Simulation summary

Zr<sub>6</sub>CN<sub>3</sub> (R3), +0.75% uniaxial strain along [0001] | DFT-r2SCAN | volume per atom: 14.8 Å3/atom
MoCo<sub>6</sub>Si<sub>6</sub> (P6/mmm) | PET-OMat-S (machine-learned potential) | volume per atom: 11.7 Å3/atom
TaTi<sub>2</sub>HfSi<sub>4</sub> (Pmmm), at 16 GPa | DFT-PBEsol | volume per atom: 13.9 Å3/atom
MoWO<sub>4</sub> (Cm), at 1 GPa | PBE+D3(BJ) | volume per atom: 11.3 Å3/atom
WNbTa<sub>2</sub>O<sub>8</sub> (C2/m), -1.2% biaxial strain in the (001) plane | PET-OMat-S (machine-learned potential) | volume per atom: 12.2 Å3/atom
MoTiS<sub>4</sub> (P2/m), +1% biaxial strain in the (001) plane | DFT (LDA) | volume per atom: 17.6 Å3/atom
HgSn<sub>2</sub>SeTe<sub>2</sub> (P-3m1), -0.5% biaxial strain in the (0001) plane | DFT-PBE | volume per atom: 29.7 Å3/atom
tetragonal RuTa, -1% biaxial strain in the (001) plane | MACE-MPA-0 (machine-learned potential) | volume per atom: 15.9 Å3/atom [observed: unstrained RuTa (P4/mmm): volume 15.79 Å³/atom (diffraction)]
HfTiNbN3 (Imm2) | PET-MAD-S 1.6 (machine-learned potential) | volume per atom: 10.7 Å3/atom
Na6CSe (R-3m) | PET-OMat-S (machine-learned potential) | volume per atom: 27.6 Å3/atom
Zn<sub>4</sub>PtMn<sub>3</sub> (Cmmm) | SevenNet-l3i5 (machine-learned potential) | volume per atom: 13.9 Å3/atom
Zn<sub>2</sub>MgO<sub>3</sub> (Cm), Cm order with 44% unlike pairs | rigid-ion Morse (force field) | volume per atom: 11.8 Å3/atom
GaCuI<sub>4</sub> (P2/m), at 3 GPa | PBE+D3(BJ) | volume per atom: 27.6 Å3/atom [observed: GaCuI4 (I-4) at ambient pressure: volume 35.91 Å³/atom (diffraction)]
B<sub>3</sub>NPAs (Cm), at 2.5 GPa | GFN1-xTB (tight binding) | volume per atom: 10.2 Å3/atom
Ge2CO6 (C222) | MACE-MPA-0+D3(BJ) (machine-learned potential) | volume per atom: 13.2 Å3/atom
Mg<sub>4</sub>Se<sub>3</sub>S<sub>5</sub> (P1) | MACE-MPA-0 (machine-learned potential) | volume per atom: 22.4 Å3/atom